{"compound": "CSi2", "space_group": "#12", "method": "DFT (PBE)", "calculated band gap Eg [eV]": 0.00}
{"compound": "Na3SbS4", "space_group": "I-43m", "system": "(001) surface, 10.7 Å film", "method": "HSE06@PBE", "calculated band gap Eg [eV]": 3.16}
{"compound": "ScGaIn2O6", "space_group": "#146", "method": "DFT (PBEsol)", "calculated band gap Eg [eV]": 2.37}
{"compound": "AgHF2(10-10) surface", "space_group": "#166", "system": "6.7 Å thick film", "method": "DFT (PBE)", "calculated band gap Eg [eV]": 1.01}
{"compound": "AgI", "space_group": "Fm-3m", "system": "(110) surface, 12.7 Å film", "method": "PBE0@PBE", "calculated band gap Eg [eV]": 2.59, "measured": "bulk AgI (P63mc): band gap 2.8 eV"}
{"compound": "VSb2(101) surface", "space_group": "#140", "system": "4.2 Å thick film", "method": "DFT (r2SCAN)", "calculated band gap Eg [eV]": 0.00}
{"compound": "B2NP(11-20) surface", "space_group": "#156", "system": "5.8 Å thick film", "method": "HSE06@PBE", "calculated band gap Eg [eV]": 1.64}
{"compound": "A-type Sc2O3(0001) surface", "system": "5.6 Å thick film", "method": "DFT (PBE)", "calculated band gap Eg [eV]": 3.92, "measured": "bulk Sc2O3 (Ia-3): band gap 6.3 eV"}